Within MACE-MPA-0 (machine-learned potential), V5B2Si [I4/mcm] (+1% strain applied along the [110] axis) is found to have a volume of 11.4 Å³ per atom. In the lab, unstrained V5B2Si (I4/mcm) shows a volume of 11.38 Å³/atom (diffraction).

indium(II) selenide (InSe) [Pnnm] was studied in WC, where its lowest optical phonon at the zone centre (negative if imaginary) equals 33.68 cm⁻¹.

Hf2Ti2N3 [R3m] (on the lattice of Hf2Zr2N3) was studied in PBEsol, where its mean distance to the nearest neighbour equals 2.208 Å and its mean distance from the Ti site to its first shell of neighbours equals 2.196 Å.

PbCdS2 (lead cadmium sulfide) [R3m] (under an applied pressure of 2 GPa) was studied in PBE, where its hole mass (harmonic mean over directions) equals 0.874 m_e.

FePtNi intermetallic [P3m1] (-1% (0001) biaxial strain) was studied in PBE, where its density of states within about 0.2 eV of the Fermi level equals 0.855 states/eV per atom, its mean Fermi velocity equals 4.084 10⁵ m/s, its spin polarisation near the Fermi level equals -57.83 %, its largest spin moment on one atom equals 2.807 μB, its energy relative to the unstrained cell equals 3.399 meV/atom and its mean in-plane stress, positive in tension equals -4.303 GPa.

Within PBE, WTi4C5 [R-3m] is found to have a volume of 10.2 Å³ per atom.

VMn12Fe10B6 [F-43m] was studied in PBE, where its formation energy equals -0.21 eV per atom.

ordered In0.6Al0.4P [R3m] was studied in LDA, where its mean electron effective mass equals 0.10 electron masses.

Within r2SCAN+rVV10, WMo3Se2Te6 [P3m1] (under biaxial strain of +2.4% in the (0001) plane, other dimensions fixed) is found to have a mean distance to the nearest neighbour of 2.681 Å, a shortest distance from Te to its first shell of neighbours of 2.726 Å and a longest distance from Te to its first shell of neighbours of 2.734 Å.

Within r2SCAN, WMoCo6 [P-6m2] (at 5 GPa) is found to have a net magnetic moment of 0.41 μB per atom.

Within r2SCAN, corundum-type dititanium trioxide [R-3c] (remark: doubtful: it includes the strain energy of another functional's geometry) is found to have a formation energy of -3.17 eV per atom. Experiment gives it a formation enthalpy of -1518 kJ/mol, or -3.1474 eV/atom (α, 298 K).

InGaAl2S6 [Cm] was studied in PBE (remark: doubtful: it includes the strain energy of another functional's geometry), where its formation energy equals -0.77 eV per atom.

Within PET-OMat-S (machine-learned potential), Ti2Ag intermetallic [I4/mmm] (-1.5% strain applied along the [110] axis) (remark: without LO-TO splitting) is found to have a highest zone-center phonon frequency of 280 cm⁻¹.

ordered Hf0.5Ti0.5O2 [P-42_1m] was studied in rev-vdW-DF2, where its hole mass (harmonic mean over directions) equals 2.195 m_e.

Within AM05, zinc blende cadmium monoxide is found to have a volume of 16.4 Å³ per atom. As measured, CdO (Fm-3m) has a volume of 12.94 Å³/atom (diffraction).

PbHfNAs [P3m1] was studied in PBEsol, where its density of states within about 0.2 eV of the Fermi level equals 0.372 states/eV per atom and its mean Fermi velocity equals 7.890 10⁵ m/s.

Within PBE, ordered In0.5Ga0.5Sb [P3m1] is found to have a volume of 33.3 Å³ per atom.

Within r2SCAN+rVV10, HfZrNb2N4 [Pmm2] (+2% biaxial strain in the (001) plane, other dimensions held) is found to have a density of states within about 0.2 eV of the Fermi level of 0.431 states/eV per atom.

Within MACE-MPA-0 (machine-learned potential), ordered Sn0.25Ge0.75Te [C2/m] (-3.6% strain along [100], no Poisson relaxation) is found to have an energy relative to the unstrained cell of 8.130 meV/atom and a uniaxial stress, positive in tension of -2.597 GPa.

Within LDA, Ga6AlSb7 (gallium aluminum antimonide) [Imm2] (under an applied pressure of 6 GPa) is found to have a hole mass (harmonic mean over directions) of 0.109 m_e.

Within PBEsol, ordered Mg0.2Hg0.8Se [I-4m2] is found to have a calculated band gap of 0.00 eV.

Cu3Au-type MnNi3 was studied in SevenNet-0 (machine-learned potential), where its bulk modulus equals 181 GPa.

Within vdW-DF-cx, Zr3Ta3Sn4 intermetallic [Amm2] (at the lattice parameters of Zr3Ta3Pb4) is found to have a density of states within about 0.2 eV of the Fermi level of 0.504 states/eV per atom.

Cs2TaNbO6 (cesium tantalum niobium oxide) [Pmm2] (-2.4% (001) biaxial strain) was studied in PBE (remark: doubtful), where its hole mass (harmonic mean over directions) equals 1.602 m_e.

Within PBE, ordered Ta0.5Nb0.5Bi [Imm2] is found to have a bulk modulus of 108 GPa.

Within PBE, BaSrHfZrO6 [P4/nmm] (remark: doubtful: it includes the strain energy of another functional's geometry) is found to have a formation energy of -3.32 eV per atom.

Within PBEsol, iron dichloride (FeCl2) [Pnn2] is found to have a formation energy of -0.68 eV per atom. Measurements on FeCl2 (lawrencite, R-3m) find a formation enthalpy of -341.8 kJ/mol (298 K).

Within WC, Lu2GaAlO6 [Cm] is found to have a formation energy of -3.04 eV per atom.

ordered GaTe0.5Se0.5 [P3m1] (+1.6% (0001) biaxial strain) was studied in LDA (remark: doubtful: the gap is so narrow that the bands may be crossed or inverted), where its calculated smallest direct gap equals 0.085 eV. As measured, GaTe0.5Se0.5 (alloy, monoclinic, C2/m) has a band gap of 1.8 eV (nanostructure, photoluminescence).

Within revPBE, bcc Fe [Im-3m] is found to have an elastic constant C12 of 133.9 GPa, an elastic constant C44 of 81.81 GPa, a largest spin moment on one atom of 2.256 μB, a Poisson's ratio (Hill average) of 0.318, a longitudinal speed of sound in a polycrystal of 5.807 km/s and a transverse speed of sound in a polycrystal of 3.001 km/s. In the lab, Fe (Im-3m) shows a C12 of 136 GPa (bcc, single crystal, 298 K), a C44 of 117 GPa (single crystal, 298 K), an ordered moment of 2.2 μB (for Fe, polarized neutron diffraction), a Poisson's ratio of 0.293 (293 K), a longitudinal speed of sound of 5950 m/s, or 5.95 km/s (polycrystal, electrolytic) and a transverse speed of sound of 3224 m/s (293 K, soft iron).

palladium diselenide (PdSe2) [Pa-3] was studied in LDA, where its volume equals 18.9 Å³ per atom. When PdSe2 (Pbca) is measured, the volume is 21.20 Å³/atom (diffraction).

Within r2SCAN+SOC, Ga7PSb6 [R3m] is found to have a density of states within about 0.4 eV of the Fermi level of 0.031 states/eV per atom.